Computed values

Sr2SnZrO6 (space group Fm-3m) by DFT (PBE) => calculated energy band gap 3.98 eV
Pb4SSe3 (space group Imma) by SevenNet-l3i5 (machine-learned potential) => atomic volume 29.3 Å³ per atom
LaOs₄P₁₂ (space group #204), constrained to the LaOs₄As₁₂ lattice by AM05 => density of states within about 0.4 eV of the Fermi energy 0.319 states/eV per atom
InS (space group #194) by PET-OMat-S+D3(BJ) (machine-learned potential) (remark: without LO-TO splitting) => ω_max(Γ) 296 cm^-1; vs measured: InS (Pnnm): highest zone-centre phonon 317.6 cm⁻¹ (single crystal, 300 K, Raman scattering)
Ba₂ZrTiO₆ (space group #123), [001] axis strained uniaxially by +4.5% by DFT (LDA) => lattice constant a 4.018 Å, cell parameter along the c axis 8.429 Å, mass density 6.221 g/cm^3, avg. NN distance rNN 2.135 Å, shortest Ti nearest-neighbour distance 1.827 Å, d_max from Ti to its first coordination shell 2.173 Å
Sr₂TiSnO₆ (space group #123), at a pressure of 4 GPa by PET-OMAD-S (machine-learned potential) => atomic volume 12.3 Å³ per atom
InBP₂ (space group #160), +2.4% isotropic strain within the (0001) plane by DFT (PBEsol) => energy difference ΔE with respect to the unstrained lattice 8.660 meV/atom, mean in-plane normal stress in the tension-positive convention 3.328 GPa
NbFeZn₂ (space group #123) by WC => density of states within about 0.2 eV of the Fermi energy 0.546 states/eV per atom, average Fermi velocity 4.148 10⁵ m/s, spin polarization near EF -15.24 %, maximum spin magnetic moment on a single atom 2.427 μB
NaCl-type CsBr by DFT (PBEsol) (remark: without LO-TO splitting) => ω_max(Γ) 73 cm^-1; vs measured: CsBr (Pm-3m): highest zone-centre phonon 76.39 cm⁻¹ (measured phonon dispersion)
Nb4AsP3 (space group C2), +1.6% biaxial strain in the (001) plane by DFT (r2SCAN) => lattice constant a 4.839 Å, unit cell dimension b 11.70 Å, cell parameter along the c axis 4.731 Å, mass density 6.688 g/cm^3, avg. NN distance rNN 2.550 Å, shortest Nb nearest-neighbour distance 2.536 Å
CdSnSSe (space group Amm2), at 6 GPa by DFT (r2SCAN) => lattice constant a 3.980 Å, unit cell dimension b 3.861 Å, cell parameter along the c axis 11.41 Å, mass density 6.479 g/cm^3, avg. NN distance rNN 2.682 Å, first-shell ⟨d⟩ at the Cd site 2.590 Å
rock-salt GeSe, at a pressure of 1 GPa by DFT (PBEsol) => atomic volume 21.1 Å³ per atom; vs measured: GeSe (Pnma) at ambient pressure: volume 22.57 Å³/atom (diffraction)